First-principles data

| Formula | Space group | System | Functional | Remark | Result | measured |
|---|---|---|---|---|---|---|
| ordered Cd$_{0.4}$Hg$_{0.2}$Zn$_{0.4}$Te | R3m | R3m order with 20% unlike pairs | r2SCAN meta-GGA | - | volume 33 Å³ per atom | - |
| C$_{6}$H$_{8}$FNS$_{2}$ | P4$_{1}$ | - | HSEsol | - | calculated band gap 4.8 eV | - |
| SnPTe$_{3}$ | Pm | Pm order with 50% unlike pairs | DFT (PBEsol) | - | volume 29 Å³ per atom | - |
| barium tin telluride Ba$_{2}$SnTe$_{3}$ | C2/c | at 3 GPa | DFT-LDA | - | volume 35 Å³ per atom | - |
| In$_{4}$GeSb$_{2}$Se | I$\bar{4}$2m | - | DFT (PBEsol) | - | shear modulus (Hill average) 19.86 GPa; Young's modulus (Hill average) 51.77 GPa; elastic constant C11 60.84 GPa; elastic constant C12 35.91 GPa; elastic constant C13 34.97 GPa; elastic constant C33 62.13 GPa | - |
| Zr-Au-In compound Zr$_{2}$AuIn$_{3}$ | R$\bar{3}$m | - | HSE06 hybrid DFT | - | density of states within about 0.2 eV of the Fermi level 0.391 states/eV per atom | - |
| Pd7Al3 | C2/m | - | SevenNet-l3i5 (machine-learned potential) | - | energy of formation -0.8 eV per atom | - |
| SnHf$_{4}$S$_{5}$Se$_{5}$ | P3m1 | - | r²SCAN+D3(BJ) | - | density 6.413 g/cm³; mean distance to the nearest neighbour 2.599 Å; lattice constant a 3.700 Å; lattice constant c 30.30 Å; mean distance from the Sn site to its 6 nearest neighbours 2.629 Å | - |
| Ru-Ir compound RuIr$_{3}$ | Pm$\bar{3}$m | on the lattice of FeIr3 | r²SCAN+SOC | - | density of states within about 0.2 eV of the Fermi level 0.914 states/eV per atom | - |
| yttrium gold silicide Y$_{2}$Au$_{3}$Si | Pmm2 | +0.5% biaxial strain in the (100) plane | DFT (PBEsol) | doubtful | energy relative to the unstrained cell 0.944 meV/atom | - |
| rock-salt strontia | Fm$\bar{3}$m | - | PET-OMAD-S (machine-learned potential) | - | volume 17 Å³ per atom | volume 17.01 Å³/atom (diffraction) |
| Mo2RhCo5 | Amm2 | - | r2SCAN meta-GGA | - | density of states within about 0.2 eV of the Fermi level 0.593 states/eV per atom; spin polarisation near the Fermi level 18.47 %; largest spin moment on one atom 1.054 μB | - |
| Sr4Ni3P | Pmm2 | - | r2SCAN meta-GGA | - | elastic Debye temperature 235.2 K | - |
| Ta-Al compound Ta$_{4}$Al$_{3}$ | I4/mmm | - | DFT (PBEsol) | - | energy of formation -0.1 eV per atom | - |
| IrRbSbO$_{6}$ | P312 | +3.6% shear strain between [11-20] and [0001] | N12 | - | net moment 0.3 μB per atom | - |
| delta-Sb$_{2}$Te | - | - | rVV10 | - | volume 34 Å³ per atom | - |